First-principles data

Q: What does HSE give for orthorhombic strontium zirconium trioxide (Imma, no. 74)?
A: The theoretical energy gap is 5.10 eV.

Measurements on SrTiO3 (I4/mcm) find a band gap of 3.26 eV (perovskite, single crystal, 3 K, optical absorption).
Q: What does PBE0 give for tetragonal strontium titanium trioxide (I4/mcm, no. 140)?
A: The theoretical energy gap is 4.22 eV.

In the lab, bulk ScP (Fm-3m) shows a band gap of 1.1 eV.
Q: What does DFT-LDA give for the (110) face of rocksalt scandium monophosphide (Fm3̄m, no. 225) (9.3-Å-thick slab)?
A: The theoretical energy gap is 0.00 eV.

As measured, bulk CdInAlS4 (hexagonal) has a band gap of 3.2 eV.
Q: What does PBE+D3(BJ) give for a two-dimensional crystal of rhombohedral CdInAlS₄ (cadmium indium aluminum sulfide) (R3m, no. 160) (2 ML)?
A: The theoretical energy gap is 0.84 eV.